{"formula": "gray antimony (Sb)", "case": "under 6 GPa pressure", "xc": "DFT-PBE", "dilatation ΔV/V [%]": -11.85}
{"formula": "rhombohedral lithium tantalum niobium oxide Li2TaNbO6", "sg": "R3, #146", "case": "+2.4% strain applied along the [0001] axis", "xc": "HSE06@PBE", "theoretical lowest direct band-gap energy E_dir [eV]": 5.456}
{"formula": "orthorhombic Mn-Fe-Co-Ni compound MnFe2Co8Ni", "sg": "Cmm2, #35", "case": "-1.2% (001) biaxial strain", "xc": "DFT-PBE", "unit-cell edge length a [Å]": 3.501, "lattice parameter b [Å]": 10.50, "c lattice constant [Å]": 7.236, "ρ [g/cm^3]": 8.701, "average nearest-neighbor distance ⟨dNN⟩ [Å]": 2.458, "smallest first-neighbour distance of manganese [Å]": 2.504}
{"formula": "trigonal Ge2C", "sg": "P3m1, #156", "case": "under 2 GPa pressure", "xc": "DFT-PBEsol", "average volume per atom [Å^3/atom]": 14.6}
{"formula": "RhPb2", "sg": "I4/mcm", "xc": "DFT-PBE", "average volume per atom [Å^3/atom]": 22.8, "experiment": "volume = 21.64 Å³/atom (diffraction)"}
{"formula": "rhombohedral Gd-La-Co compound Gd2LaCo2", "sg": "R-3, #148", "xc": "PBE+U", "unit-cell edge length a [Å]": 8.733, "c lattice constant [Å]": 15.89}
{"formula": "wurtzite MgTe", "sg": "P63mc", "case": "-1.5% biaxial strain in the (0001) plane", "xc": "DFT-PBEsol", "lowest Γ-point phonon frequency excluding acoustic modes (imaginary reported as negative) [1/cm]": 34.53, "orientationally averaged electronic relative permittivity εr,∞": 5.590, "mean long-wavelength refractive index": 2.364, "Δn (ne − no)": 0.030}
{"formula": "wurtzite CdS", "sg": "P63mc, #186", "case": "-2.4% strain applied along the [11-20] axis", "xc": "PBE0", "theoretical lowest direct band-gap energy E_dir [eV]": 2.654, "experiment": "unstrained CdS (P63mc): band gap = 2.4 eV (295 K)"}
{"formula": "trigonal sodium iron oxide NaFe2O3", "sg": "P-3m1, #164", "case": "+0.75% strain applied along the [1-100] axis", "xc": "DFT-PBE", "remark": "not the ground state", "maximum local spin moment [μB]": 3.640, "E_strained − E_unstrained [meV per atom]": 0.309, "σ (uniaxial, tension positive) [GPa]": 1.266}
{"formula": "trigonal In2PSb", "sg": "P3m1, #156", "xc": "DFT-PBE", "bulk elastic modulus [GPa]": 45}
{"formula": "monoclinic GeSi3O8", "sg": "C2, #5", "case": "-2.25% (001) biaxial strain, out-of-plane dimension fixed", "xc": "rigid-ion Morse (force field)", "E_strained − E_unstrained [meV per atom]": 2.341, "mean in-plane stress (negative in compression) [GPa]": -1.211}
{"formula": "cubic Au", "sg": "Fm-3m, #225", "xc": "PW91", "average volume per atom [Å^3/atom]": 18.4, "experiment": "volume = 16.88 Å³/atom (293 K, diffraction)"}
{"formula": "cubic CaTiO3", "xc": "LAK", "remark": "doubtful", "direction-averaged hole mass mh (harmonic mean) [mₑ]": 1.179}
{"formula": "tetragonal indium aluminum antimonide InAlSb2", "sg": "P-4m2, #115", "xc": "HSE06@PBE", "theoretical lowest direct band-gap energy E_dir [eV]": 1.066}
{"formula": "alpha-SnCN2H5I3", "sg": "Amm2, #38", "case": "+3% strain applied along the [010] axis", "xc": "mBJ", "theoretical band gap Eg [eV]": 1.18}
{"formula": "orthorhombic Nb-Cu-Al compound Nb2CuAl", "sg": "Pmmm, #47", "xc": "rev-vdW-DF2", "remark": "without LO-TO splitting", "highest Γ-point phonon frequency [1/cm]": 341}
{"formula": "hexagonal europium silver indium arsenide Eu4Ag3InAs4", "sg": "P-6m2, #187", "xc": "MACE-MPA-0 (machine-learned potential)", "average volume per atom [Å^3/atom]": 25.0}
{"formula": "PbGe7", "sg": "P3m1", "case": "-1% uniaxial strain along [0001]", "xc": "SevenNet-0 (machine-learned potential)", "E_strained − E_unstrained [meV per atom]": 0.260, "σ (uniaxial, tension positive) [GPa]": -0.333}
{"formula": "hexagonal CaLa3As3S", "sg": "P-6m2, #187", "xc": "MACE-MPA-0 (machine-learned potential)", "remark": "doubtful: the cell is unstable against strain in DFT", "C11 [GPa]": 61.60, "C12 [GPa]": 80.19, "C13 [GPa]": 20.06, "C33 [GPa]": 108.4, "C44 [GPa]": 16.86}
{"formula": "hexagonal zirconium nitride ZrN", "sg": "P63/mmc, #194", "case": "-1.5% (0001) biaxial strain", "xc": "WC", "remark": "without LO-TO splitting", "highest Γ-point phonon frequency [1/cm]": 643}
{"formula": "NaBiS2", "sg": "P4/mmm", "case": "at 1 GPa", "xc": "DFT (r2SCAN)", "average volume per atom [Å^3/atom]": 22.4}
{"formula": "cubic Ir-Co compound IrCo3", "sg": "Pm-3m, #221", "xc": "AM05", "electronic DOS in a window of about ±0.2 eV centered on the Fermi energy [states/eV per atom]": 1.534, "spin polarization around the Fermi energy [%]": -6.16, "maximum local spin moment [μB]": 1.170}
{"formula": "rhombohedral Sn2Si3Ge5", "sg": "R3m, #160", "xc": "SevenNet-l3i5 (machine-learned potential)", "average volume per atom [Å^3/atom]": 24.7}
{"formula": "calcite-type ZnCO3", "case": "under 10 GPa pressure", "xc": "DFT (r2SCAN)", "direction-averaged hole mass mh (harmonic mean) [mₑ]": 1.614}